Computed values

Task: estimate the PBEsol+D3(BJ) result for the (100) surface of In₂AlSb₃ in I4̄m2, #119 (9.1 Å thick layer).
Answer: ionization potential 4.57 eV

Task: estimate the r2SCAN result for Ba_Pb in macedonite (PbTiO₃) (substituted fraction x = 1/6) (remark: doubtful: it includes the strain energy of another functional's geometry).
Answer: substitution energy -4.23 eV

Task: estimate the PBE result for Sr₂GaVO₆ in Fm3̄m, #225.
Answer: lattice constant a 7.771 Å

Task: estimate the r2SCAN result for the (112̄0) surface of AlB2-type MoB₂ (9.1 Å thick layer).
Answer: density of states within about 0.2 eV of the Fermi level 0.452 states/eV per atom

Task: estimate the SevenNet-l3i5 (machine-learned potential) result for In_Ti in cubic SrTiO₃ (substituted fraction x = 1/8).
Answer: substitution energy 6.71 eV

Task: estimate the MACE-MPA-0 (machine-learned potential) result for the (101̄0) surface of Hf₂ZrCN₂ in P3̄m1, #164 (11.3 Å thick layer).
Answer: surface energy 2.70 J/m²

Q: What does PW91 give for the (100) surface of Ru₂CuAl in Pmn2₁, #31 (4.3 Å thick layer)?
A: The work function is 4.77 eV.

Q: What does r2SCAN give for chalcopyrite AgAlSe2 in I-42d?
A: The volume is 24.6 Å³ per atom.
In the lab, it shows a volume of 23.83 Å³/atom (diffraction).

Q: What does optB88-vdW give for Cd3CoS4 in Amm2 (remark: doubtful: it includes the strain energy of another functional's geometry)?
A: The formation energy is -0.66 eV per atom.

Task: estimate the Stillinger-Weber (force field) result for Cd₁₂S₁₀TeSe in P1, #1.
Answer: volume 25.8 Å³ per atom

Task: estimate the r2SCAN result for the (11-20) surface of Sn5C4Ge in R3m (3.7 Å film).
Answer: surface energy 0.94 J/m²

Task: estimate the PBE result for a (110) film of NiPt (about 12 Å thick ({100} on the underlying cubic axes), with Fe for the outermost Pt).
Answer: net magnetic moment 0.99 μB per atom